Simulation summary

We ran r2SCAN+D4 on tetragonal CdMoTeO6 (P-421m, tetragonal) and found that its volume is 14.0 Å³/atom. In experiments on it, the volume is 14.05 Å³/atom (diffraction).

We ran GGA-PBEsol on monoclinic Ag5Pb2O6 (C2/m, monoclinic) and found that its volume is 15.6 Å³/atom. As measured, Ag5Pb2O6 (P-31m) has a volume of 15.13 Å³/atom (diffraction).

When orthorhombic Lu2CI2 (Ibam, orthorhombic) is calculated with r2SCAN+rVV10, the volume is 30.2 Å³/atom.

When BaCu2 (P6/mmm) is calculated with r²SCAN, the volume is 24.5 Å³/atom.